Computed values

Q: What does LDA give for tetragonal Zr4Ni in I4/m?
A: The density of states within about 0.4 eV of the Fermi level is 1.313 states/eV per atom.

Task: estimate the GGA-PBEsol result for tetragonal TaNbCo in P4/mbm ((1+1) SL).
Answer: energy of formation -0.23 eV/atom

Q: What does GW (G₀W₀@PBE) give for cubic lanthanum aluminate?
A: The calculated band gap is 4.74 eV.
Experimentally, LaAlO3 (perovskite, R-3c) has a band gap of 5.6 eV.

Q: What does HSE give for CsKCAs2 in C2/m (4 + 4 superlattice)?
A: The density is 2.971 g/cm³, the mean distance to the nearest neighbour is 2.335 Å, the lattice constant a is 7.484 Å, the lattice constant b is 7.321 Å, the lattice constant c is 27.25 Å and the β of the conventional cell is 91.68 °.

Q: What does HSEsol+SOC give for orthorhombic VPdPt in Pmmn ((2+2) SL)?
A: The density of states within about 0.4 eV of the Fermi level is 0.524 states/eV per atom.

Q: What does r²SCAN give for tetragonal ordered ZnSe0.5S0.5 in P-4m2 ((4+4) SL)?
A: The hole mass (harmonic mean over directions) is 0.432 m_e.

Q: What does rev-vdW-DF2 give for monoclinic Al2SeSBrCl in Pm ((2+2) SL)?
A: The energy of formation is -1.26 eV/atom.

Task: estimate the MACE-MPA-0 (machine-learned potential) result for orthorhombic ordered Ba0.5Sr0.5FeCoP2 in C222 ((1+1) SL).
Answer: volume 17.3 Å³/atom

Task: estimate the SevenNet-0 (machine-learned potential) result for V4W2MnFe in Pmm2.
Answer: shear modulus (Hill average) 23.40 GPa, Young's modulus (Hill average) 67.79 GPa, highest zone-centre vibration of the computed cell 246.5 cm⁻¹, Poisson's ratio (Hill average) 0.449, longitudinal speed of sound in a polycrystal 4.855 km/s and transverse speed of sound in a polycrystal 1.480 km/s

Q: What does HSE give for La4MgAgPb2 in P4/nmm (2 + 2 superlattice)?
A: The volume is 30.8 Å³/atom.

Task: estimate the r²SCAN result for BaAgBi in P63/mmc.
Answer: volume 33.5 Å³/atom
As measured, it has a volume of 32.17 Å³/atom (293 K, diffraction).

Task: estimate the LDA result for hexagonal LuHBr2 in P63/mmc.
Answer: hole mass (harmonic mean over directions) 1.139 m_e

Q: What does rMS-RPBEl give for cubic LiIr2Si in Fm-3m?
A: The energy of formation is -0.65 eV/atom.

Q: What does AM05 give for tetragonal NbAu4Ag in P4/mmm?
A: The density of states within about 0.4 eV of the Fermi level is 0.479 states/eV per atom.

Q: What does EAM (force field) give for TaTiCo6 in I4mm (1 + 1 superlattice)?
A: The bulk modulus is 185 GPa.

Q: What does MACE-MPA-0 (machine-learned potential) give for α-NbPd3?
A: The energy of formation is -0.43 eV/atom.